First-principles data

Crystal, Symmetry, experimental value, Method, Result
LiTlNpCl5, C2/c, -, r2SCAN+rVV10 shifted to the HSE06 gap, refractive index n for 589 nm light polarised at 13° to the c axis 1.73; 589 nm refractive index along an indicatrix axis inclined at 33° to a 1.79; refractive index nb at 589 nm 1.80
Tl3BrF2, P21/m, -, r2SCAN+rVV10 shifted to the HSE06 gap, refractive index nb at 589 nm 2.24; 589 nm refractive index along an indicatrix axis inclined at 38° to a 2.27; refractive index n for 589 nm light polarised at 50° to the c axis 2.31
thorium disulfide, "Fm-3m, cubic", ThS2 (Pnma): volume 22.25 Å³/atom (diffraction), r²SCAN, mean atomic volume 24.8 Å3/atom
Ca4YbO(BO3)3, Cm, -, r²SCAN, avg. Bader charge (Ca) 1.61 e; avg. Bader charge (Yb) 2.19 e; avg. Bader charge (B) 2.40 e; avg. Bader charge (O) -1.58 e
ScPt6Cu5, P2/m, -, r²SCAN, 450 nm reflectance 54 %; 550 nm reflectance 57 %; 633 nm reflectance 62 %; 650 nm reflectance 63 %
PbRhTeO6, P-31c, -, r²SCAN, effective mass of holes in the a–b plane 2.5 mₑ; hole effective mass along the c axis 3.0 mₑ
BrHPbS, "C2/m, monoclinic", -, r2SCAN shifted to the HSE06 gap with spin–orbit coupling, calculated absorption onset relative to the band gap 0.23 eV; energy at which direct absorption first reaches 10 per micrometre 3.37 eV; direct-transition absorption coefficient α(589 nm) 0.00 per μm; ideal PCE at 0.5 μm absorber thickness (direct transitions only) 6.8 %
CaSiSr, "P-62m, hexagonal", -, r²SCAN, Vzz at the Sr nucleus 7.08 ×10²¹ V/m²; strontium electric field gradient (EFG) asymmetry parameter 0.14; modulus of the strontium nuclear quadrupole coupling e²Qq/h 52.2 MHz; highest nuclear quadrupole resonance frequency of strontium 8.69 MHz; Vzz at the Ca nucleus 1.45 ×10²¹ V/m²; calcium electric field gradient (EFG) asymmetry parameter 0.31
Ca3Ir, "Cmcm, orthorhombic", -, r2SCAN+rVV10, DOS(EF) 0.55 per eV per atom
Zn2AlCr3S8, R-3m, -, r²SCAN, electron DOS effective mass 0.76 mₑ; 300 K effective density of conduction-band states NC 1.7e+19 cm⁻³; spacing of the two lowest conduction bands in the spin channel of the CBM 0.32 eV; hole mass 2.3 mₑ; valence-band density-of-states effective mass 4.1 mₑ; VB effective density of states at 300 K 2.1e+20 cm⁻³
Co2Si3, "P-3m1, trigonal", -, r²SCAN, Vzz at the Co nucleus 1.36 ×10²¹ V/m²; cobalt electric field gradient (EFG) asymmetry parameter 0.00; modulus of the cobalt nuclear quadrupole coupling e²Qq/h 13.8 MHz; highest nuclear quadrupole resonance frequency of cobalt 2.95 MHz
AsCu8, "I4/mmm, tetragonal", -, r²SCAN, per-atom electron population of the occupied Cu(3d) states 9.8; Cu 3d-band center vs. EF (occupied states) -3.12 eV; per-atom electron population of the occupied As(4s) states 1.8; As 4s-band center vs. EF (occupied states) -11.55 eV; per-atom electron population of the occupied As(4p) states 4.1; As 4p-band center vs. EF (occupied states) -4.77 eV
AgBa2BrO2, "R-3m, rhombohedral", -, r2SCAN+rVV10 shifted to the HSE06 gap, ordinary-ray index of refraction at a wavelength of 589 nm 1.96; real part of the refractive index for E ∥ c at 589 nm 1.93
Cs2PuBr5Cl, Cm, -, r2SCAN+U, magnitude of the spin contribution to the plutonium magnetic moment in the presence of SOC 3.73 Bohr magnetons
Eu, Cmme, -, r²SCAN, width of the energy range where the principal components of Re ε differ in sign 0.00 eV; ⟨ε2^inter⟩ (800–2500 nm) 27
DyNiSi2, "Cmcm, orthorhombic", -, r²SCAN, interband ε2 at 0.5 eV 40; interband ε2 at 0.75 eV 22; interband ε2 at 1 eV 16; interband ε2 at 1.25 eV 16; interband ε2 at 1.5 eV 17; interband ε2 at 2 eV 18